* zinc blende GaBi in F-43m: AM05 average DOS within approximately ±0.2 eV of the Fermi level 0.088 states/eV per atom
* PtPd3Ge2Si2 in Pm: GGA-PBEsol average DOS within approximately ±0.2 eV of the Fermi level 0.240 states/eV per atom
* AuCu3-type LaPb3: GGA-PBE average DOS within approximately ±0.2 eV of the Fermi level 0.697 states/eV per atom, shear modulus (VRH average) 19.36 GPa, Hill Young's modulus E_H 51.08 GPa, c11 64.04 GPa, c12 38.61 GPa, c44 25.66 GPa
* PtCuIn in F-43m: GGA-PBE average DOS within approximately ±0.2 eV of the Fermi level 0.400 states/eV per atom, Fermi-surface average of v_F 9.678 10⁵ m/s
* tetragonal SrRuO3 in I4/mcm, uniaxially strained by +2.4% along [100], zero transverse strain: GGA-PBEsol average DOS within approximately ±0.2 eV of the Fermi level 0.562 states/eV per atom, spin polarization ratio near the Fermi energy -21.64 %, highest spin magnetic moment among all atomic sites 1.113 Bohr magnetons, energy relative to the unstrained structure 5.314 meV/atom, longitudinal stress in uniaxial tension (+) or compression (−) 6.221 GPa; vs experimental value: unstrained SrRuO3 (Pnma): ordered moment = 1.4 μB (for Ru, neutron powder diffraction)
* hexagonal close-packed Ge: GGA-PBEsol average DOS within approximately ±0.2 eV of the Fermi level 0.420 states/eV per atom
* FePt2Ni in P4/mmm: revPBE average DOS within approximately ±0.2 eV of the Fermi level 0.809 states/eV per atom, spin polarization ratio near the Fermi energy -52.50 %, highest spin magnetic moment among all atomic sites 3.249 Bohr magnetons
* NbMo2CrN4 in P-3m1: LAK average DOS within approximately ±0.2 eV of the Fermi level 0.443 states/eV per atom